Calculated properties

Experiment gives SrPd2Sb2 (P4/nmm) a = 4.653, c = 10.629 Å (CaBe2Ge2 type, polycrystal, 298 K, 1.4 K superconducting phase (LSP), powder XRD). CaBe2Ge2-type SrPd<sub>2</sub>Sb<sub>2</sub> was studied in DFT (r2SCAN), where its unit cell dimension a equals 4.676 Å, its length of lattice vector c equals 10.73 Å, its density equals 7.699 g cm⁻³, its mean NN distance equals 2.838 Å and its shortest interatomic distance equals 2.647 Å.
A Rb substitutional on K (8-fold site) in K<sub>2</sub>As<sub>3</sub> [Fmmm] (site fraction 1/12) was studied in hybrid DFT (HSE06), where its substitution energy E<sub>sub</sub> equals 0.02 eV.
a BaCaSb(100) slab [P4/nmm] (4.9 Å thick film) was studied in r2SCAN+D3(BJ)+SOC, where its WF equals 2.45 eV.
Within DFT (PBEsol), a neutral Ge-site vacancy (site 1 of 3) in La<sub>2</sub>Ir<sub>3</sub>ZnGe<sub>4</sub> [C222] (relative to the pure elements, supercell of 30 atoms) is found to have a formation energy of 1.82 eV.
Within r2SCAN+D3(BJ)+SOC, the (100) surface of RbAuSe [Cmcm] (13.5 Å film) is found to have a computed electronic band gap of 2.12 eV.
A sheet of Sn2SSe3 [P2/m] (2 layers) was studied in r2SCAN+D3(BJ), where its mean NN distance equals 2.649 Å, its geometric thickness (center to center of the outermost atoms) equals 9.243 Å and its average spacing between adjacent layers equals 6.117 Å.
The (110) surface of SrSnS2 [P21/m] (8.8 Å film) was studied in HISS, where its conduction band minimum below the vacuum level equals 2.51 eV.
Within DFT (r2SCAN), the (101) surface of Ti4IrRh [P4/mmm] (5.8 Å film) is found to have a mean NN distance of 2.517 Å, a film thickness (nucleus to nucleus) of 4.879 Å and a shortest interatomic distance of 2.468 Å.
Within hybrid DFT (HSE06), Yb<sub>2</sub>Pd<sub>2</sub>In [P4/mbm] is found to have a DOS near E<sub>F</sub> (about ±0.4 eV) of 0.349 states/eV per atom.
ZrIrNi [P2<sub>1</sub>/m] was studied in PET-OMat-S (machine-learned potential), where its V/N equals 16.1 Å³/atom.
Within HSE06+D3(BJ), a sheet of Sb<sub>2</sub>SSeI<sub>2</sub> [Pm] (layer count 3) (remark: doubtful) is found to have a VBM depth below vacuum of 5.81 eV.
Within DFT (r2SCAN), a RuIr<sub>3</sub>Co(100) slab [C2/m] (9.7 Å thick film) is found to have a DOS near E<sub>F</sub> (about ±0.2 eV) of 1.068 states/eV per atom, a spin polarization near E<sub>F</sub> of -4.02 % and a largest single-site spin moment (m<sub>max</sub>) of 2.080 μ_B.
Within r2SCAN+rVV10, a Ti<sub>2</sub>Si(11-20) slab [P6<sub>3</sub>/mmc] (8.8 Å thick film) is found to have an E<sub>surf</sub> of 2.22 J m-2.
Within DFT (PBEsol), ordered Ba<sub>0.25</sub>Sr<sub>0.25</sub>Ca<sub>0.5</sub>Zr<sub>0.5</sub>Ti<sub>0.5</sub>O<sub>3</sub> [R3m] is found to have a computed electronic band gap of 2.56 eV.
Within PET-OMat-S (machine-learned potential), a W substitutional on Hf (8-fold site) in Hf<sub>5</sub>Ge<sub>3</sub> [P6<sub>3</sub>/mcm] (site fraction 1/20) is found to have a substitution energy E<sub>sub</sub> of 0.94 eV.
Within SevenNet-l3i5 (machine-learned potential), V<sub>3</sub>CrMoAl [I4/mmm] is found to have a transverse wave speed c<sub>T</sub> in a polycrystalline solid of 2.853 km/s and an elastic-constant Debye temperature T<sub>D</sub> of 399.0 K.
BaMnPtO<sub>6</sub> [P312] was studied in hybrid DFT (HSE06), where its computed widest gap in the density of states around E<sub>F</sub> equals 1.842 eV, its computed gap between the highest occupied and lowest unoccupied levels equals 1.012 eV and its largest single-site spin moment (m<sub>max</sub>) equals 2.867 μ_B.
Ta6Mo5Co [Immm] was studied in PBEsol+SOC, where its computed electronic band gap equals 0.00 eV.
Within TM, a sheet of Pt3Se4Te2 (remark: doubtful) is found to have a conduction band minimum below the vacuum level of 3.97 eV.
A sheet of GeAsSe [C2/m] (layer count 5) was studied in r2SCAN+D3(BJ)-ATM, where its computed E<sub>g</sub> (direct) equals 0.799 eV.
Within r2SCAN+rVV10, a Zn substitutional on Sn in Sc<sub>5</sub>Ga<sub>2</sub>Sn [Fmmm] (site fraction 1/4) is found to have a DOS near E<sub>F</sub> (about ±0.4 eV) of 0.965 states/eV per atom.
When MgS (Fm-3m) is measured, the volume is 17.61 Å³/atom (diffraction). Within WC, zincblende magnesium sulfide is found to have a V/N of 22.6 Å³/atom.
CoPt3Cu4 [P-1] was studied in PET-OMat-S (machine-learned potential), where its V/N equals 13.4 Å³/atom.
Cu substituting for Pt in La2PtAuZn4 [Amm2] (1 in 4) was studied in MS-PBEl, where its DOS near E<sub>F</sub> (about ±0.4 eV) equals 0.555 states/eV per atom.
Neutral Li in an interstitial position in K<sub>2</sub>PdO<sub>2</sub> [Cmc2<sub>1</sub>] (relative to the pure elements, supercell of 30 atoms) was studied in MACE-MPA-0 (machine-learned potential), where its formation energy equals 0.15 eV.
Within DFT (r2SCAN), rubidium silver bismuth chloride [I4/m] is found to have a V/N of 30.2 Å³/atom.
The (10-10) surface of YNi4GaAl2 [R-3m] (4.6 Å film) was studied in HSEsol, where its WF equals 4.02 eV.
LiRhS2 [P-3m1] was studied in SCAN, where its reciprocal of the direction-averaged inverse hole effective mass equals 1.271 m0.
Within hybrid DFT (HSE06), a SrCaNCl(11-20) slab [R3m] (3.7 Å thick film) is found to have a conduction band minimum below the vacuum level of 1.39 eV.
A sheet of In<sub>2</sub>Ga<sub>4</sub>Te<sub>5</sub>Se was studied in DFT (PBEsol) (remark: doubtful), where its VBM depth below vacuum equals 5.08 eV.
Within DFT (PBEsol), a neutral Mo vacancy (8-fold site) in V4Mo3Fe [P4/mmm] (32-atom cell) is found to have an average outward relaxation of the first-neighbor shell around the defect of -0.011 Å and a largest displacement of a host atom of 0.021 Å.
A Re substitutional on Al in B2 ruthenium aluminide (site fraction 1/16) was studied in r2SCAN+SOC, where its DOS near E<sub>F</sub> (about ±0.4 eV) equals 0.646 states/eV per atom.